Simulation summary

Q: What does MACE-MPA-0 (machine-learned potential) give for SrTa<sub>4</sub>O<sub>11</sub> in P6<sub>3</sub>22 (+2% uniaxial strain parallel to [1-100])?
A: The total energy per atom referenced to zero strain is 1.504 meV per atom and the uniaxial stress σ (positive in tension) is 1.917 GPa.

Q: What does DFT (r2SCAN) give for InGe in F-43m?
A: The mean atomic volume is 29.0 Å³/atom.

Task: estimate the DFT-PBEsol result for magnetite (Fe<sub>3</sub>O<sub>4</sub>).
Answer: DOS within ~0.4 eV of E<sub>F</sub> 0.507 states/eV per atom, spin polarization near the Fermi level -67.16 % and maximum spin magnetic moment on a single atom 3.480 μB
In the lab, Fe3O4 (Fd-3m) shows an ordered moment of 3.82 μB (for Fe, A site, polarized neutron diffraction).

Task: estimate the rVV10 result for C18H4F4N4S4 in P-1 (remark: doubtful).
Answer: electron band mass 2.24 m0

Q: What does DFT (LDA) give for Ca<sub>2</sub>Co<sub>3</sub>Cd in R-3m (parallel spins)?
A: The mean atomic volume is 16.0 Å³/atom.

Q: What does OFR2 give for Li<sub>3</sub>MgPd<sub>4</sub>Zn<sub>4</sub> in Cm (remark: doubtful: it includes the strain energy of another functional's geometry)?
A: The heat of formation is -0.46 eV atom⁻¹.

Q: What does hybrid DFT (HSE06) give for Hg2Cd4S3Se3 in P3m1?
A: The electron band mass is 0.10 m0.

Task: estimate the DFT (r2SCAN) result for LiF<sub>2</sub>H in R-3m.
Answer: mean atomic volume 8.2 Å³/atom

Q: What does DFT-PBEsol give for YCo<sub>3</sub> in R-3m (+2.4% axial strain along [0001] at fixed cross-section)?
A: The net spin moment is 0.87 μ_B/atom.
Measurements on unstrained YCo3 (R-3m) find a saturation moment per atom of 0.3125 μB (polycrystal, 4.2 K, magnetisation isotherms to 10 T).

Task: estimate the DD-r²SCANH result for gamma-glycine (C2H5NO2) in P31 (at 1 GPa).
Answer: computed minimum vertical band gap 9.483 eV
Experiment gives C2H5NO2 (P31) at ambient pressure an optical gap of 4.86 eV (UV-vis transmission).

Q: What does DFT (r2SCAN) give for PbGe4S3Te2 in I4mm?
A: The heat of formation is -0.16 eV atom⁻¹.

Q: What does hybrid DFT (HSE06) give for Zr2STe3 in Pm?
A: The DOS within ~0.2 eV of E<sub>F</sub> is 0.057 states/eV per atom.

Q: What does hybrid DFT (HSE06) give for LiH<sub>3</sub>N<sub>3</sub>C<sub>3</sub>Se<sub>3</sub>Cl in R3m?
A: The computed energy gap is 2.08 eV.

Task: estimate the PBEsol+DMFT result for FeCoPd6 in P4/mmm (-2.25% biaxial strain in the (001) plane).
Answer: largest screened d-shell local moment in the paramagnetic phase 3.000 μB and highest instantaneous on-site magnetic moment of the d electrons 3.115 μB

Q: What does hybrid DFT (HSE06) give for Y<sub>2</sub>MnZrS<sub>6</sub> in R3 (parallel spins)?
A: The maximum spin magnetic moment on a single atom is 4.445 μB.

Task: estimate the DFT (r2SCAN) result for shandite-type Rh<sub>3</sub>Pb<sub>2</sub>S<sub>2</sub> (biaxially strained by +1.6% in the (0001) plane).
Answer: lattice strain perpendicular to the (0001) planes -1.388 %

Q: What does HISS give for Mo<sub>3</sub>Co<sub>2</sub>NiSi<sub>3</sub> in P3m1 (-1% uniaxial strain parallel to [1-100])?
A: The mean atomic volume is 13.7 Å³/atom.

Task: estimate the DFT (r2SCAN) result for Y<sub>2</sub>Ni<sub>2</sub>Zn in Immm.
Answer: mean atomic volume 18.3 Å³/atom

Task: estimate the DFT (LDA) result for Ga3PBi2 in P4/mmm (remark: doubtful: it includes the strain energy of another functional's geometry).
Answer: heat of formation 0.14 eV atom⁻¹

Task: estimate the DFT-PBEsol result for ZrGe<sub>3</sub> in Cmcm.
Answer: Hill-averaged shear modulus G<sub>H</sub> 69.73 GPa, VRH-averaged elastic modulus E 172.7 GPa, isotropic Poisson ratio (VRH) 0.238, polycrystalline longitudinal elastic wave velocity v<sub>l</sub> 5.323 km s⁻¹, shear sound speed (polycrystalline) 3.120 km s⁻¹ and Θ<sub>D</sub> (elastic) 393.6 K

Task: estimate the DFT-PBEsol result for Y<sub>4</sub>Pt<sub>4</sub>Ga in C2/m.
Answer: heat of formation -1.13 eV atom⁻¹

Task: estimate the hybrid DFT (HSE06) result for CrB-type MnB (biaxially strained by -0.8% in the (010) plane).
Answer: computed energy gap 0.00 eV
Measurements on unstrained MnB (Pnma) find a band gap of 0 eV (a metal, no gap).

Q: What does DFT (r2SCAN) give for InRuNi2C in P4/mmm?
A: The DOS within ~0.2 eV of E<sub>F</sub> is 0.470 states/eV per atom, the Hill-averaged shear modulus G<sub>H</sub> is 88.70 GPa, the VRH-averaged elastic modulus E is 234.8 GPa, the elastic stiffness constant C<sub>11</sub> is 320.4 GPa, the elastic stiffness constant C<sub>12</sub> is 184.2 GPa and the elastic stiffness constant C<sub>13</sub> is 130.3 GPa.

Q: What does mBJ give for Cd<sub>4</sub>Se<sub>3</sub>Te in Cm (biaxially strained by -1.2% in the (100) plane)?
A: The electron band mass is 0.17 m0.